C4N5S3Cl3 (P21/m): calculated and measured properties

Volume
- calculated, r2SCAN+D4: 17.05 Å³/atom
- calculated, r2SCAN+rVV10: 16.63 Å³/atom
- measured: 17.36 Å³/atom (293 K, diffraction)